DFT results

- KAlSe<sub>2</sub> (I4/mcm, #140): r2SCAN+rVV10 average volume per atom 25.5 Å3/atom
- S3Cl (C2): r2SCAN+D4 average volume per atom 27.5 Å3/atom
- Zr<sub>5</sub>Ti<sub>4</sub>Be<sub>12</sub>Te<sub>3</sub> (P-62m, #189): r2SCAN average volume per atom 15.2 Å3/atom
- SiP2 (C2): r2SCAN+rVV10 average volume per atom 18.9 Å3/atom [observed: SiP2 (Pa-3): volume 15.28 Å³/atom (diffraction)]
- ordered Mg<sub>0.25</sub>Zn<sub>0.75</sub>Se (I-42m, #121): HSE06 average volume per atom 23.9 Å3/atom
- Cs<sub>3</sub>PaO<sub>4</sub> (P4/mmm, #123): r2SCAN average volume per atom 24.9 Å3/atom
- TlAuTe (Cmcm, #63): r2SCAN+rVV10 average volume per atom 32.4 Å3/atom
- BaRuO<sub>3</sub> (Cmcm, #63): r2SCAN+rVV10 average volume per atom 13.2 Å3/atom [observed: BaRuO3 (R-3m): volume 13.78 Å³/atom (diffraction)]